First-principles data

## monoclinic Ca2CrSbO6 (P21/c)
WC results
maximum atom-resolved spin moment: 2.643 μ_B
measured: ordered moment = 2.6 μB (for Cr, low-temperature neutron powder diffraction)

## L12-ordered CrPt3(311) surface, t_film = 7.0 Å
DFT (PBEsol) results
remark: doubtful: the result may have an error that comes from the set-up or the analysis
maximum atom-resolved spin moment: 2.965 μ_B

## cubic Cs2UI6 (Fm-3m)
hybrid DFT (HSE06) results
maximum atom-resolved spin moment: 2.066 μ_B

## monoclinic rhenium dioxide trifluoride (P21/c), chlorine on the oxygen site (ClO) (site 2 of 2), on 1 of 16 sublattice sites
r²SCAN+rVV10 results
remark: doubtful: the result may have an error that comes from the set-up or the analysis
maximum atom-resolved spin moment: 0.414 μ_B

## La4Ni3O8 (I4/mmm), Cr substituting for Ni (site 1 of 2), 1 in 6
DFT (r2SCAN) results
remark: doubtful: differences from other cells or methods may come from unequal k-meshes, smearings or other settings
maximum atom-resolved spin moment: 2.896 μ_B

## monoclinic V2Sn3Se10 (C2/m), two-dimensional (2D) nanosheet, 2-layer
HSE12s results
maximum atom-resolved spin moment: 1.892 μ_B

## V2MnBr6 (C2/m), sheet, 1 layer
DFT (r2SCAN) results
remark: not the ground state
maximum atom-resolved spin moment: 4.526 μ_B

## cubic Ni4SnSiO8 (F-43m)
hybrid DFT (HSE06) results
maximum atom-resolved spin moment: 1.709 μ_B

## monoclinic La2MnNiO6(010) surface (P21/c), t_film = 5.4 Å
DFT (r2SCAN) results
maximum atom-resolved spin moment: 2.636 μ_B

## orthorhombic Cs4Au2AsBi (Amm2), neutral arsenic-site vacancy (VAs), supercell size: 32 atoms
r²SCAN0 results
maximum atom-resolved spin moment: 0.028 μ_B

## trigonal Fe3Co2Ni(11-20) surface (P3m1), t_film = 3.7 Å
HISS results
remark: not the ground state
maximum atom-resolved spin moment: 3.290 μ_B

## CrZn4, (110) slab, film thickness ~13 Å, {210}-oriented with respect to the parent cubic axes, Cu in place of the outermost Zn
DFT (PBEsol) results
remark: doubtful: the result may have an error that comes from the set-up or the analysis
maximum atom-resolved spin moment: 3.265 μ_B

## orthorhombic ordered InP0.75Sb0.25 (Pmm2), neutral antimony-site vacancy (VSb), supercell size: 32 atoms
r²SCAN+D3(BJ)-ATM results
remark: doubtful: the result may have an error that comes from the set-up or the analysis
maximum atom-resolved spin moment: 0.071 μ_B

## cubic RbKMnF6(110) surface (F-43m), t_film = 5.9 Å
DFT (PBEsol) results
maximum atom-resolved spin moment: 2.475 μ_B

## cadmium chromium sulfide thiospinel
DFT (r2SCAN) results
maximum atom-resolved spin moment: 3.072 μ_B
measured: ordered moment = 3 μB (normal cubic spinel, single crystal, for Cr, 2 K, SQUID magnetometry)

## trigonal HfSnSe4 (P-3m1), vanadium on the tin site, on 1 of 6 sublattice sites
r²SCAN+D3(BJ) results
maximum atom-resolved spin moment: 1.289 μ_B

## rhombohedral PdBi2MnO6 (R3)
r²SCAN+rVV10 results
remark: not the ground state
maximum atom-resolved spin moment: 2.899 μ_B

## AuCu3-type Pu3Ga(111) surface, t_film = 7.7 Å
DFT (PBEsol) results
remark: not the ground state; doubtful: differences from other cells or methods may come from unequal k-meshes, smearings or other settings
maximum atom-resolved spin moment: 5.162 μ_B

## monoclinic SrCuCrS3 (P21/m)
DFT (PBEsol) results
maximum atom-resolved spin moment: 2.707 μ_B

## monoclinic BaCoTe2O8 (C2/m)
PBEsol+SOC results
maximum atom-resolved spin moment: 2.574 μ_B
max. abs. orbital moment on a single atom: 0.134 μ_B

## orthorhombic MgCoCrS4 (Imma)
DFT (r2SCAN) results
maximum atom-resolved spin moment: 2.735 μ_B

## trigonal Li3CeBi2 (P-3m1)
PBEsol+D3(BJ) results
maximum atom-resolved spin moment: 0.828 μ_B

## TiPbO4 (I41md), neutral Ti vacancy, 24-atom cell
DFT (r2SCAN) results
maximum atom-resolved spin moment: 0.562 μ_B

## monoclinic CaMnF6(010) surface (C2/m), t_film = 11.4 Å
DFT-LDA results
maximum atom-resolved spin moment: 2.779 μ_B

## λ-manganese dioxide(001) surface, t_film = 4.0 Å
DFT (PBEsol) results
remark: not the ground state
maximum atom-resolved spin moment: 2.447 μ_B

## monoclinic Cs2K2OsO4 (C2/m)
DFT (r2SCAN) results
maximum atom-resolved spin moment: 0.958 μ_B

## monoclinic UCu2P2O10 (C2/m)
PBEsol+SOC results
maximum atom-resolved spin moment: 0.601 μ_B
max. abs. orbital moment on a single atom: 0.044 μ_B

## rhombohedral Na2PbMnBr6 (R3)
vdW-DF2 results
maximum atom-resolved spin moment: 4.373 μ_B

## BiMnO3 (Pnma), (001) surface, 5.4 Å film
r²SCAN+rVV10 results
maximum atom-resolved spin moment: 3.342 μ_B

## rhombohedral YAuO2 (R-3m), neutral gold-site vacancy (VAu), supercell size: 28 atoms
DFT (r2SCAN) results
maximum atom-resolved spin moment: 0.091 μ_B

## tetragonal vanadyl molybdate (P4/n)
BEEF-vdW results
remark: doubtful
maximum atom-resolved spin moment: 0.907 μ_B
measured: ordered moment = 0.41 μB (for V, 2 K, neutron powder diffraction)

## trigonal Ba3Hf2MnO9 (P-3m1)
hybrid DFT (HSE06) results
maximum atom-resolved spin moment: 2.940 μ_B